Calculated properties

TASK run on Mg5S4Te (I-4) finished: median energy of optical excitations = 8.676 eV
GAM run on Ir8Li3ZnGe4 (I4/mmm) finished: electronic density of states near the Fermi level (within about 0.4 eV) = 0.236 states/eV per atom
PBEsol run on Zn2InPN4 (I-4) (remark: doubtful) finished: mh* (harmonic average over directions) = 0.966 m0
HSE06 run on MgHg2Te3 (P-3m1) (remark: doubtful: it includes the strain energy of another functional's geometry) finished: formation energy = -0.3 eV per atom
HSE06 run on Au2AgCu2Sn2 (C2/m), lattice fixed to that of Au2AgCu2Ga2 finished: electronic density of states near the Fermi level (within about 0.2 eV) = 0.229 states/eV per atom
r2SCAN run on MgZnO2 (R3m) finished: calculated band gap = 2.0 eV [observed: MgZnO2 (alloy, P63mc): band gap = 4.5 eV (film)]
PBEsol run on LaZrNO2 (Pmma) finished: average volume per atom = 14 Å^3/atom
r2SCAN run on Au3Mg4 (I4/mmm) finished: electronic density of states near the Fermi level (within about 0.2 eV) = 0.297 states/eV per atom
r2SCAN0 run on Cu2AlBSe4 (I-4) finished: calculated lowest direct bandgap = 3.544 eV
HSE06+D3(BJ) run on W4S6TeSe (P1) finished: calculated lowest direct bandgap = 2.025 eV
HSE06 run on HgGaSe2 (I4/mcm), at 2 GPa finished: calculated band gap = 0.0 eV
PET-OMAD-S (machine-learned potential) run on P9Se4S2 (P-1) finished: average volume per atom = 21 Å^3/atom
r2SCAN+D3(BJ)-ATM run on Ti2ZrRuN4 (P-6m2) finished: electronic density of states near the Fermi level (within about 0.2 eV) = 0.717 states/eV per atom
PBEsol run on Fe5RhNi2 (I4/mmm), on the lattice of Fe5RhPt2 finished: electronic density of states near the Fermi level (within about 0.2 eV) = 1.124 states/eV per atom, spin polarisation near the Fermi level = -62.24 %, maximum local spin moment = 2.850 μ_B
PBEsol run on Ba2IrCuZn4 (Amm2) finished: average volume per atom = 22 Å^3/atom
AM05 run on Ca4Pd3Zn (Pmm2) finished: electronic density of states near the Fermi level (within about 0.2 eV) = 0.482 states/eV per atom